First-principles data

Compound; Space group; System; Method; Theoretical bandgap [eV]; measured
B2 NiTi; Pm-3m; at 8 GPa; vdW-DF-cx; 0.0; NiTi (austenite, Pm-3m) at ambient pressure: band gap = 0 eV (metallic, no gap)
Rb₂PdS₂ (rubidium palladium sulfide); Cmc2₁; -; HSE; 2.3; -
Hf₃VN (hafnium vanadium nitride); Pm-3m; constrained to the Hf₃TaN lattice; r2SCAN+rVV10; 0.0; -
Au2SnTe3; Cmc21; -; r²SCAN; 0.0; -
Pb₂AlNbO₆ (lead aluminum niobium oxide); Fm-3m; -; revTPSS; 2.4; -
NSi₃; Cmmm; at p = 3 GPa; DFT-LDA; 0.0; -
SrBi₂O₆ (strontium bismuth oxide); P-31m; +1% [11-20] uniaxial strain; GGA-PBEsol; 1.2; unstrained SrBi2O6 (P-31m): optical gap = 2.0 eV (diffuse reflectance)
intermetallic PdAu₅Ni₄; Cmmm; -; HSE; 0.0; -
Ca3Au2Zn2Sb4; P-3m1; +2.4% biaxial strain in the (0001) plane, other dimensions held; HSE; 0.0; -
BaInP (barium indium phosphide); P6₃/mmc; constrained to the BaAgP lattice; HSE; 0.0; -
Ga₂S₃ (gallium sulfide); R-3m; at p = 1.5 GPa; M08-SO; 3.1; Ga2S3 (α) at ambient pressure: optical gap = 3.42 eV (77 K)
hcp Fe; -; +1.2% [11-20]/[1-100] shear strain; mBEEF; 0.0; unstrained Fe (Im-3m): band gap = 0 eV (a metal, no gap)
intermetallic Pt₅Ag; Cmmm; -; rVV10; 0.0; -
Li3NiH6; C2/m; on the lattice of Li3RhH6; MS1; 0.0; -
Ti5Ru3Ga2; P3m1; -; rev-vdW-DF2; 0.0; -
C₃Ge₃Si₄Sn₂; Pmm2; ε_biax = -2% in the (010) plane; BEEF-vdW; 0.0; -